{"formula": "β-cristobalite SiO2", "sg": "I-42d", "case": "+1.5% biaxial strain in the (110) plane", "xc": "DFT-PBEsol", "theoretical smallest direct gap [eV]": 5.707, "experiment": "unstrained SiO2 (P42/mnm): optical gap = 8.75 eV (single crystal, 290 K, optical absorption threshold)"}
{"formula": "Al2GaN3", "sg": "P3m1", "case": "-2% uniaxial strain parallel to [0001]", "xc": "r²SCAN0", "theoretical smallest direct gap [eV]": 5.586, "experiment": "Al2GaN3 (alloy, P63mc): band gap = 4.87 eV (film, optical transmittance and reflectance)"}
{"formula": "CdLi2SiSe2STe", "sg": "Cm", "xc": "GLLB-SC", "theoretical smallest direct gap [eV]": 3.108}
{"formula": "CsCl2", "sg": "C2/m", "xc": "DFT-HSE06", "theoretical smallest direct gap [eV]": 4.109}
{"formula": "Li2O", "sg": "Fm-3m", "xc": "DSH", "theoretical smallest direct gap [eV]": 9.335}
{"formula": "ZrBi2BaO6", "sg": "R-3", "case": "P = 3 GPa", "xc": "DFT-r2SCAN", "theoretical smallest direct gap [eV]": 3.155}
{"formula": "GaIn3P3Sb", "sg": "R3m", "case": "+3% uniaxial strain parallel to [1-100]", "xc": "PBE0", "theoretical smallest direct gap [eV]": 1.153, "energy relative to the unstrained cell [meV/atom]": 7.084, "uniaxial stress, positive in tension [GPa]": 2.889}
{"formula": "B2Al4AsSb5", "sg": "P3m1", "case": "+6.75% shear deformation between [0001] and [1-100]", "xc": "M06-HF", "theoretical smallest direct gap [eV]": 4.734}
{"formula": "SnW2S3Se3", "sg": "Cm", "xc": "r²SCAN+rVV10", "theoretical smallest direct gap [eV]": 0.604}
{"formula": "Cd2Hg2S3Se", "sg": "Pmm2", "xc": "SCAN", "theoretical smallest direct gap [eV]": 0.310}
{"formula": "Hf3Ge3N8", "sg": "R-3m", "case": "+3% biaxial strain in the (11-20) plane, other dimensions held", "xc": "DFT-PBEsol", "theoretical smallest direct gap [eV]": 1.425}
{"formula": "GaY2Sc3N6", "sg": "P-6m2", "xc": "DFT-HSE06", "theoretical smallest direct gap [eV]": 2.367}